Simulation summary

PET-OMat-S+D3(BJ) (machine-learned potential) run on chalcopyrite NaPN2 finished: mean phonon thermal conductivity κ_ph at a temperature of 300 K = 15.56 W m-1 K-1, κ_lat ⊥ c at room temperature = 17.17 W m-1 K-1, lattice thermal conductivity in the c direction at room temperature = 12.34 W m-1 K-1, lattice thermal conductivity (κ_xx + κ_yy + κ_zz)/3 at room temperature with one isotope per element = 15.56 W m-1 K-1
r²SCAN run on ZnTe (zinc telluride), (111)-plane biaxial strain: +1.5% finished: mean phonon thermal conductivity κ_ph at a temperature of 300 K = 15.29 W m-1 K-1, κ_lat ⊥ c at room temperature = 14.70 W m-1 K-1, lattice thermal conductivity in the c direction at room temperature = 16.45 W m-1 K-1, lattice thermal conductivity (κ_xx + κ_yy + κ_zz)/3 at room temperature with one isotope per element = 15.91 W m-1 K-1; vs expt.: unstrained ZnTe (F-43m): thermal conductivity 0.18 W/(cm K) (300 K, lattice part); unstrained ZnTe (cubic, F-43m): thermal conductivity 0.18 W/(cm K), or 18 W/(m K) (300 K)
PET-OMAD-S+D3(BJ) (machine-learned potential) run on orthorhombic TeO3 (tellurium trioxide) [Pnna, #52] finished: mean phonon thermal conductivity κ_ph at a temperature of 300 K = 12.02 W m-1 K-1, lattice thermal conductivity (κ_xx + κ_yy + κ_zz)/3 at room temperature with one isotope per element = 12.27 W m-1 K-1
r²SCAN run on tetragonal Mg2ZnO3 [I4/mmm, #139], under uniaxial strain of -1.2% in the [110] direction finished: mean phonon thermal conductivity κ_ph at a temperature of 300 K = 22.10 W m-1 K-1, κ_lat ⊥ c at room temperature = 25.46 W m-1 K-1, lattice thermal conductivity (κ_xx + κ_yy + κ_zz)/3 at room temperature with one isotope per element = 22.91 W m-1 K-1
r²SCAN run on CaF2 [Fm-3m], +1.5% uniaxial strain along [110] (remark: doubtful) finished: mean phonon thermal conductivity κ_ph at a temperature of 300 K = 9.985 W m-1 K-1, lattice thermal conductivity (κ_xx + κ_yy + κ_zz)/3 at room temperature with one isotope per element = 10.04 W m-1 K-1; vs expt.: unstrained CaF2 (cubic, Fm-3m): thermal conductivity 10 W/(m K)
PET-MAD-S 1.6+D3(BJ) (machine-learned potential) run on monoclinic Hg2As3Br [C2/c, #15] finished: mean phonon thermal conductivity κ_ph at a temperature of 300 K = 1.254 W m-1 K-1, lattice thermal conductivity (κ_xx + κ_yy + κ_zz)/3 at room temperature with one isotope per element = 1.256 W m-1 K-1
PET-MAD-S 1.6 (machine-learned potential) run on cubic hafnium(IV) nitride finished: mean phonon thermal conductivity κ_ph at a temperature of 300 K = 4.258 W m-1 K-1, lattice thermal conductivity (κ_xx + κ_yy + κ_zz)/3 at room temperature with one isotope per element = 4.267 W m-1 K-1
PET-OMAD-S (machine-learned potential) run on In3AlAs4 [R3m] finished: mean phonon thermal conductivity κ_ph at a temperature of 300 K = 13.55 W m-1 K-1, κ_lat ⊥ c at room temperature = 15.44 W m-1 K-1, lattice thermal conductivity (κ_xx + κ_yy + κ_zz)/3 at room temperature with one isotope per element = 13.56 W m-1 K-1
PET-OMAD-S (machine-learned potential) run on trigonal GaBP2 [P3m1, #156], under uniaxial strain of +2% in the [1-100] direction finished: mean phonon thermal conductivity κ_ph at a temperature of 300 K = 45.47 W m-1 K-1, κ_lat ⊥ c at room temperature = 48.30 W m-1 K-1, lattice thermal conductivity in the c direction at room temperature = 39.80 W m-1 K-1, lattice thermal conductivity (κ_xx + κ_yy + κ_zz)/3 at room temperature with one isotope per element = 48.03 W m-1 K-1
PET-MAD-S 1.6+D3(BJ) (machine-learned potential) run on Cd2SnO4 [Pbam], +1.5% uniaxial strain along [001] finished: mean phonon thermal conductivity κ_ph at a temperature of 300 K = 6.915 W m-1 K-1, lattice thermal conductivity (κ_xx + κ_yy + κ_zz)/3 at room temperature with one isotope per element = 6.996 W m-1 K-1
PET-OMat-S (machine-learned potential) run on Si3GeSn2 [I-4m2], +2% biaxial strain in the (001) plane finished: mean phonon thermal conductivity κ_ph at a temperature of 300 K = 41.68 W m-1 K-1, κ_lat ⊥ c at room temperature = 47.41 W m-1 K-1, lattice thermal conductivity (κ_xx + κ_yy + κ_zz)/3 at room temperature with one isotope per element = 51.77 W m-1 K-1
r²SCAN run on chalcopyrite-type CuPN2 (remark: doubtful: two programs disagree under PBEsol) finished: mean phonon thermal conductivity κ_ph at a temperature of 300 K = 16.48 W m-1 K-1, κ_lat ⊥ c at room temperature = 15.77 W m-1 K-1, lattice thermal conductivity (κ_xx + κ_yy + κ_zz)/3 at room temperature with one isotope per element = 16.54 W m-1 K-1
r²SCAN run on CaZnO2 [Pnma] finished: mean phonon thermal conductivity κ_ph at a temperature of 300 K = 3.406 W m-1 K-1, lattice thermal conductivity (κ_xx + κ_yy + κ_zz)/3 at room temperature with one isotope per element = 3.445 W m-1 K-1
PET-OMAD-S (machine-learned potential) run on zinc-blende cadmium oxide finished: mean phonon thermal conductivity κ_ph at a temperature of 300 K = 13.04 W m-1 K-1, lattice thermal conductivity (κ_xx + κ_yy + κ_zz)/3 at room temperature with one isotope per element = 13.51 W m-1 K-1
PET-MAD-S 1.6 (machine-learned potential) run on orthorhombic B4P3Sb [Amm2, #38], under uniaxial strain of +1.5% in the [001] direction finished: mean phonon thermal conductivity κ_ph at a temperature of 300 K = 157.5 W m-1 K-1, lattice thermal conductivity (κ_xx + κ_yy + κ_zz)/3 at room temperature with one isotope per element = 178.3 W m-1 K-1
r²SCAN run on Cu2AlGaO4 [P-6m2], 2 + 2 superlattice finished: mean phonon thermal conductivity κ_ph at a temperature of 300 K = 33.41 W m-1 K-1, κ_lat ⊥ c at room temperature = 29.76 W m-1 K-1, lattice thermal conductivity in the c direction at room temperature = 40.69 W m-1 K-1, lattice thermal conductivity (κ_xx + κ_yy + κ_zz)/3 at room temperature with one isotope per element = 33.97 W m-1 K-1
r²SCAN run on orthorhombic ordered Ga0.25Al0.75N [Amm2, #38] finished: mean phonon thermal conductivity κ_ph at a temperature of 300 K = 133.6 W m-1 K-1, lattice thermal conductivity (κ_xx + κ_yy + κ_zz)/3 at room temperature with one isotope per element = 139.9 W m-1 K-1
PET-OMAD-S (machine-learned potential) run on tetragonal LiCuO [I4/mmm, #139] finished: mean phonon thermal conductivity κ_ph at a temperature of 300 K = 6.032 W m-1 K-1, κ_lat ⊥ c at room temperature = 6.575 W m-1 K-1, lattice thermal conductivity in the c direction at room temperature = 4.948 W m-1 K-1, lattice thermal conductivity (κ_xx + κ_yy + κ_zz)/3 at room temperature with one isotope per element = 6.100 W m-1 K-1
PET-OMat-S (machine-learned potential) run on zinc-blende beryllium selenide [F-43m, #216] finished: mean phonon thermal conductivity κ_ph at a temperature of 300 K = 110.0 W m-1 K-1, lattice thermal conductivity (κ_xx + κ_yy + κ_zz)/3 at room temperature with one isotope per element = 268.7 W m-1 K-1
r²SCAN run on anatase (titanium dioxide) (remark: doubtful) finished: mean phonon thermal conductivity κ_ph at a temperature of 300 K = 10.40 W m-1 K-1, κ_lat ⊥ c at room temperature = 12.25 W m-1 K-1, lattice thermal conductivity in the c direction at room temperature = 6.715 W m-1 K-1, lattice thermal conductivity (κ_xx + κ_yy + κ_zz)/3 at room temperature with one isotope per element = 10.44 W m-1 K-1; vs expt.: TiO2 (I41/amd): thermal conductivity 13.9 W/(m K) (film, 345 nm, in the basal plane, 295 K, beam-offset time-domain thermoreflectance), thermal conductivity 4.3 W/(m K) (film, 345 nm, along c, 295 K, time-domain thermoreflectance); TiO2 (anatase, I41/amd): thermal conductivity 5.7 W/(m K) (300 nm polycrystalline sputtered film, through-thickness, electrical conductivity below 3 S/m, pulsed light heating thermoreflectance)
PET-OMat-S (machine-learned potential) run on cubic cadmium selenide [F-43m, #216], under uniaxial strain of -1.6% in the [111] direction finished: mean phonon thermal conductivity κ_ph at a temperature of 300 K = 9.545 W m-1 K-1, κ_lat ⊥ c at room temperature = 9.675 W m-1 K-1, lattice thermal conductivity in the c direction at room temperature = 9.285 W m-1 K-1, lattice thermal conductivity (κ_xx + κ_yy + κ_zz)/3 at room temperature with one isotope per element = 9.831 W m-1 K-1; vs expt.: unstrained CdSe (hexagonal, point group 6mm, P63mc): thermal conductivity 6.2 W/(m K) (single crystal, in the basal plane, 293 K), thermal conductivity 6.9 W/(m K) (single crystal, along c, 293 K); unstrained CdSe (wurtzite, P63mc): thermal conductivity 0.09 W/(cm K) (300 K)
PET-OMAD-S (machine-learned potential) run on rhombohedral ordered CdSe0.6Te0.4 [R3m, #160] finished: mean phonon thermal conductivity κ_ph at a temperature of 300 K = 3.492 W m-1 K-1, κ_lat ⊥ c at room temperature = 3.594 W m-1 K-1, lattice thermal conductivity (κ_xx + κ_yy + κ_zz)/3 at room temperature with one isotope per element = 3.535 W m-1 K-1
r²SCAN run on rhombohedral ordered Cd0.25Zn0.75S0.5Te0.5 [R3m, #160] (remark: doubtful) finished: mean phonon thermal conductivity κ_ph at a temperature of 300 K = 2.918 W m-1 K-1, lattice thermal conductivity in the c direction at room temperature = 2.109 W m-1 K-1
PET-OMAD-S+D3(BJ) (machine-learned potential) run on trigonal WSeS (tungsten sulfoselenide) [P-3m1, #164], 4/4 SL finished: mean phonon thermal conductivity κ_ph at a temperature of 300 K = 69.07 W m-1 K-1, κ_lat ⊥ c at room temperature = 102.3 W m-1 K-1, lattice thermal conductivity in the c direction at room temperature = 2.527 W m-1 K-1, lattice thermal conductivity (κ_xx + κ_yy + κ_zz)/3 at room temperature with one isotope per element = 82.13 W m-1 K-1
r²SCAN run on tetragonal NaBTiO4 [I-4, #82] finished: mean phonon thermal conductivity κ_ph at a temperature of 300 K = 2.837 W m-1 K-1, κ_lat ⊥ c at room temperature = 3.210 W m-1 K-1, lattice thermal conductivity in the c direction at room temperature = 2.089 W m-1 K-1, lattice thermal conductivity (κ_xx + κ_yy + κ_zz)/3 at room temperature with one isotope per element = 2.832 W m-1 K-1
rev-vdW-DF2 run on ε-indium monoselenide [P-6m2, #187], 6 GPa (remark: doubtful: two programs disagree under rev-vdW-DF2) finished: mean phonon thermal conductivity κ_ph at a temperature of 300 K = 5.455 W m-1 K-1, κ_lat ⊥ c at room temperature = 5.909 W m-1 K-1, lattice thermal conductivity (κ_xx + κ_yy + κ_zz)/3 at room temperature with one isotope per element = 5.530 W m-1 K-1; vs expt.: InSe (γ, R3m) at ambient pressure: thermal conductivity 8.5 W/(m K) (in the basal plane)
r²SCAN run on LiCaP [P4/nmm] finished: mean phonon thermal conductivity κ_ph at a temperature of 300 K = 7.015 W m-1 K-1, κ_lat ⊥ c at room temperature = 7.571 W m-1 K-1, lattice thermal conductivity in the c direction at room temperature = 5.904 W m-1 K-1, lattice thermal conductivity (κ_xx + κ_yy + κ_zz)/3 at room temperature with one isotope per element = 7.255 W m-1 K-1
PET-MAD-S 1.6 (machine-learned potential) run on rhombohedral AlBN2 [R3m, #160] finished: mean phonon thermal conductivity κ_ph at a temperature of 300 K = 46.16 W m-1 K-1, κ_lat ⊥ c at room temperature = 50.08 W m-1 K-1, lattice thermal conductivity in the c direction at room temperature = 38.33 W m-1 K-1, lattice thermal conductivity (κ_xx + κ_yy + κ_zz)/3 at room temperature with one isotope per element = 46.97 W m-1 K-1
PET-OMat-S (machine-learned potential) run on tetragonal ordered Mg0.5Zn0.5Se [P-4m2, #115] finished: mean phonon thermal conductivity κ_ph at a temperature of 300 K = 13.26 W m-1 K-1, κ_lat ⊥ c at room temperature = 13.85 W m-1 K-1, lattice thermal conductivity in the c direction at room temperature = 12.07 W m-1 K-1, lattice thermal conductivity (κ_xx + κ_yy + κ_zz)/3 at room temperature with one isotope per element = 14.01 W m-1 K-1
PET-OMat-S (machine-learned potential) run on chalcopyrite Ga0.5Al0.5N finished: mean phonon thermal conductivity κ_ph at a temperature of 300 K = 81.40 W m-1 K-1, κ_lat ⊥ c at room temperature = 80.17 W m-1 K-1, lattice thermal conductivity in the c direction at room temperature = 83.87 W m-1 K-1, lattice thermal conductivity (κ_xx + κ_yy + κ_zz)/3 at room temperature with one isotope per element = 85.41 W m-1 K-1
PET-OMAD-S (machine-learned potential) run on AgAlO2 [P63/mmc], +2% biaxial strain in the (0001) plane finished: mean phonon thermal conductivity κ_ph at a temperature of 300 K = 29.59 W m-1 K-1, κ_lat ⊥ c at room temperature = 29.80 W m-1 K-1, lattice thermal conductivity in the c direction at room temperature = 29.18 W m-1 K-1, lattice thermal conductivity (κ_xx + κ_yy + κ_zz)/3 at room temperature with one isotope per element = 29.92 W m-1 K-1
PBEsol run on cubic PtS2 (platinum disulfide) [Fd-3m, #227] (remark: doubtful) finished: mean phonon thermal conductivity κ_ph at a temperature of 300 K = 43.59 W m-1 K-1, lattice thermal conductivity (κ_xx + κ_yy + κ_zz)/3 at room temperature with one isotope per element = 44.49 W m-1 K-1; vs expt.: PtS2 (P-3m1): thermal conductivity 85.6 W/(m K) (film, 4 nm, in the basal plane, 295 K, optothermal Raman)